Computed values

| crystal | space group | case | method | remark | calculated band gap [eV] | lab value |
|---|---|---|---|---|---|---|
| monoclinic In<sub>2</sub>ZrF<sub>6</sub> | C2/m | -2% strain applied along the [100] axis | HSE06 | - | 3.44 | - |
| tetragonal Cd<sub>4</sub>SnS<sub>5</sub> | I4/mmm | - | HSEsol | - | 0.00 | - |
| CdHgZn2S4 | Cm | - | GW (G0W0@HSE06) | - | 2.34 | - |
| tetragonal AgIrZn<sub>2</sub> | I-4m2 | same cell size and shape as MgIrZn<sub>2</sub> | r2SCAN+SOC | - | 0.00 | - |
| tetragonal Li<sub>2</sub>RaGeSe<sub>4</sub> | I-42m | +1.6% biaxial strain parallel to (001) | HSE06 | - | 2.42 | - |
| tetragonal Mg<sub>2</sub>Y<sub>3</sub>Ag | P4/mmm | - | optB88-vdW | - | 0.00 | - |
| tetragonal MgCdSi<sub>2</sub>P<sub>4</sub> | I-4 | - | BEEF-vdW | - | 1.71 | - |
| hexagonal BaCdOSe | P6<sub>3</sub>mc | (0001) biaxial strain, ε<sub>∥</sub> = +1.5%, ε<sub>⊥</sub> = 0 | r2SCAN | - | 2.02 | - |
| tetragonal Ir<sub>4</sub>PdAuZn<sub>6</sub> | I4/mmm | +2% strain applied along the [001] axis | HSEsol | - | 0.00 | - |
| trigonal TiPtS<sub>3</sub>Se | P3m1 | - | HSE06+D3(BJ) | - | 0.56 | - |
| Cs2Li2HfSe4 | C222 | - | HSE06 | - | 3.48 | - |
| cubic CsRbNaAlH<sub>6</sub> | F-43m | +0.5% biaxial strain parallel to (001) | HISS | - | 3.75 | - |
| tetragonal PdZnIn<sub>4</sub> | P4/mmm | - | HSE06 | - | 0.00 | - |
| NbSe2 | P63/mmc | - | HSE06 | - | 0.00 | band gap 0 eV (a metal, no gap) |
| trigonal GaAlBAs<sub>3</sub> | P3m1 | under 10 GPa | PBEsol | - | 0.37 | - |
| rhombohedral InGaZnO<sub>4</sub> | R3m | +2% strain applied along the [0001] axis | v2-sregTM | - | 1.26 | unstrained InGaZnO4 (R-3m): band gap 3.27 eV (powder, optical gap) |
| tetragonal NbZnIn<sub>2</sub> | P4/mmm | - | HSE06 | - | 0.00 | - |
| orthorhombic Sr<sub>2</sub>Ru<sub>4</sub>Ge<sub>2</sub>AsP | Amm2 | -1% biaxial strain parallel to (100) | r2SCAN | - | 0.00 | - |
| TiSnO4 | I41md | - | LDA (VWN) | - | 1.58 | - |
| orthorhombic Ni<sub>6</sub>BiSb | Cmmm | - | r2SCAN | - | 0.00 | - |
| cubic Mn<sub>2</sub>IrIn | F-43m | - | optB88-vdW | not the ground state | 0.00 | - |
| rhombohedral SnCdHg<sub>3</sub>S<sub>5</sub> | R3m | - | DD-PBE0 | - | 0.84 | - |
| rhombohedral Cs<sub>2</sub>Rb<sub>2</sub>BeAsP | R3m | - | r2SCAN | - | 1.16 | - |
| beta-PbO2 | P42/mnm | -1.2% biaxial strain in the (100) plane | GW (G0W0@PBEsol) | doubtful: the step to a band edge, which was taken from another method's bands, may not hold here | 0.38 | unstrained PbO2 (β, P42/mnm): optical gap 1.7 eV |